Simulation summary

[r²SCAN+rVV10] ordered Hf₀.₅Ti₀.₅IrNi₂Ge₂ (space group I4mm): volume = 13.8 Å³ per atom
[PBEsol] W4Mo3 (space group R3m): volume = 15.5 Å³ per atom
[PBEsol] MgInBi (space group Pnma): volume = 27.7 Å³ per atom
[r²SCAN+D3(BJ)] Ga₂Te₅ (space group Cmc2₁): volume = 32.4 Å³ per atom
[SCAN0] RhAsTe (space group P2₁3): volume = 19.1 Å³ per atom
[r²SCAN+rVV10] In4AlN3P2 (space group R3m): volume = 17.9 Å³ per atom
[PBEsol] Cs₄RuO₄ (space group I4/m) (remark: not the ground state): volume = 23.7 Å³ per atom
[r²SCAN] AgPbAsS3 (space group P21/c): volume = 23.7 Å³ per atom; vs measured: volume 22.90 Å³/atom (diffraction)
[PBEsol] Ba2CaRuO6 (space group Fm-3m) (remark: not the ground state): volume = 14.2 Å³ per atom
[r²SCAN] Ni₂InSn₃ (space group Pn3̄m): volume = 19.8 Å³ per atom
[PBEsol] Nb₂Rh₂In (space group I4/mmm): volume = 16.5 Å³ per atom
[AM05] GaAl3SbPAs2 (space group Amm2): volume = 24.0 Å³ per atom
[PBEsol] La2Pd4InAl (space group P-3m1): volume = 20.7 Å³ per atom
[PET-OMat-S+D3(BJ) (machine-learned potential)] KNaSmTaO5 (space group P4/nmm): volume = 14.9 Å³ per atom
[SevenNet-0 (machine-learned potential)] NiAgCu₄Al₂ (space group R3m): volume = 13.0 Å³ per atom
[HSE06+D3] Hf2TiSe6 (space group P-31m): volume = 24.4 Å³ per atom
[BEEF-vdW] YIr₃B₂ (space group P6/mmm): volume = 13.6 Å³ per atom; vs measured: YIr3B2 (C2/m): volume 13.18 Å³/atom (diffraction)
[LDA] ordered NaCdAs₀.₂₅P₀.₇₅ (space group P4̄3m): volume = 20.8 Å³ per atom
[HISS] ordered In₂BiSe₀.₅S₀.₅ (space group F222): volume = 26.8 Å³ per atom
[r²SCAN+rVV10] Ti₇Ni₃ (space group P6₃mc): volume = 15.0 Å³ per atom
[HISS] BaPbTi₂O₆ (space group Pmm2): volume = 12.5 Å³ per atom
[PET-MAD-S 1.6 (machine-learned potential)] Hf₄Mo₃ (space group C2/m): volume = 18.4 Å³ per atom
[PBEsol] ordered Sn₀.₅Ge₀.₅S₁.₅Se₀.₂₅Te₀.₂₅ (space group Cm): volume = 22.4 Å³ per atom
[r²SCAN+SOC] Zr₂NbAu (space group P4/mmm): volume = 19.9 Å³ per atom
[r²SCAN+SOC] ordered Cs₀.₅Rb₀.₅CdSb₀.₅As₀.₅ (space group Imm2): volume = 33.7 Å³ per atom
[HSE06] ordered In₃Se₀.₇₅S₀.₂₅ (space group R3̄m): volume = 26.7 Å³ per atom
[PET-OMat-S (machine-learned potential)] Tl₂ZnSiTe₄ (space group I4̄2m): volume = 32.0 Å³ per atom
[PBEsol] LaY₂In₃Se₆ (space group C2/m): volume = 28.2 Å³ per atom
[PBEsol] ordered InP₀.₆Sb₀.₄ (space group Imm2): volume = 28.8 Å³ per atom
[r²SCAN] Ca₂Fe₂Ge₂N (space group C2/m): volume = 16.3 Å³ per atom
[OFR2] BaSrOsRhO₆ (space group R3): volume = 12.6 Å³ per atom
[PET-OMAD-S (machine-learned potential)] Ti₃Sn (space group Pmmn): volume = 17.4 Å³ per atom